Simulation summary

| Crystal | Space group | Case | experimental value | Functional | Result |
|---|---|---|---|---|---|
| matlockite lead chlorofluoride | - | - | - | DD-RSH-CAM with spin-orbit coupling | calculated energy by which the lowest direct gap exceeds the band gap with the DD-RSH-CAM functional 0.13 eV |
| KP8 | P-1 | - | - | HSE06 | calculated direct gap Eg^dir 2.66 eV |
| copper(I) bromide-IV | - | - | CuBr (F-43m): hole mass = 1.4 m_e | r2SCAN+D4 | smallest energy separation to the next band among states near the valence band maximum 0.00 eV; minimum eigenvalue of the hole effective-mass tensor 1.40 m₀; maximum eigenvalue of the hole effective-mass tensor 2.30 m₀; VB1–VB2 splitting at the VBM 0.00 eV; mean valence-band hole mass parallel to the layers 1.40 m₀ |
| samarium vanadate | I4_1/a | - | - | r2SCAN | heat of formation -3.26 eV atom⁻¹ |
| barium pernitride | C2/m | - | BaN2 (C2/c): volume = 18.39 Å³/atom (295 K, diffraction) | r2SCAN+D3 | cell volume per atom 19.1 Å3/atom |
| BaSrPt | Pnma | no spin | - | r2SCAN | volumetric mass density 6.09 g/cm^3; DOS at the Fermi level 0.291 per eV per atom |
| tetragonal zirconium oxysulfide | P4/nmm | - | - | evGW0 from r2SCAN | lowest direct quasiparticle bandgap at the evGW₀ level 1.92 eV |
| Ba2SrNbO5(OH) | P1 | - | - | r2SCAN | r2SCAN-calculated ε_inf 3.81 |
| YRhGeH | P4/nmm | - | - | linear response in PBEsol | electron-phonon coupling constant λ 0.44 |
| Li4Ba3SrF12 | Im-3m | - | - | HSE06 | calculated band gap Eg 8.90 eV |
| potassium tetrachloropalladate | P4/mmm | - | - | r2SCAN+rVV10, averaged at 300 K | direction-averaged hole mass 2.94 m₀ |
| SrZnBr4 | I-42m | - | - | r2SCAN+rVV10 | heat of formation -1.69 eV atom⁻¹ |
| BaCd2Tl2 | I4/mmm | - | - | r2SCAN | magnetization M 0.00 μB/atom |
| AsTe | Fm-3m | - | - | PBEsol | ω_log 11.3 meV; clean-limit London penetration depth 24 nm; ξ_clean 156 nm; relative width of the superconducting gap distribution on the Fermi surface 39 %; twice the first moment of the Eliashberg function α²F(ω) 139 meV² |
| BaCuSi | P6_3/mmc | - | - | r2SCAN+rVV10 | magnetization M 0.00 μB/atom |
| Ba4Ti3GeO12 | R3m | - | - | DD-RSH-CAM with spin-orbit coupling | calculated band gap Eg 4.88 eV |
| BaAgCuTe2 | P2_1/c | - | - | r2SCAN+rVV10 | cell volume per atom 27.4 Å3/atom |
| Li3Sc(BO3)2 | P-3 | - | - | r2SCAN | energy relative to competing phases 23 meV atom⁻¹ |
| BaCuSi2P3 | P2_1/m | - | - | r2SCAN | isotropic average of the lattice thermal conductivity tensor at room temperature without isotopic disorder (phonon Boltzmann equation, r2SCAN meta-GGA) 1.74 W m-1 K-1; Γ_4ph/Γ_total of heat-carrying phonons at room temperature (r2SCAN, BTE) 16 % |
| HgIn | P4/mmm | - | - | r2SCAN | magnetization M 0.00 μB/atom |
| YBeI | P-3m1 | - | - | r2SCAN+rVV10 | magnetization M 0.08 μB/atom |
| PrPtSb | P63mc | - | - | r2SCAN+rVV10, from the Fermi surface | average plasma frequency ωp 2.27 eV |
| Li2PtSi | P63/mmc | - | - | r2SCAN | volumetric mass density 6.46 g/cm^3; energy relative to competing phases 53 meV atom⁻¹; atomization energy per atom 4.04 eV atom⁻¹; DOS at the Fermi level 0.46 per eV per atom |
| CsNaLi3Cl5 | Pm | - | - | PBE0 | heat of formation -1.97 eV atom⁻¹ |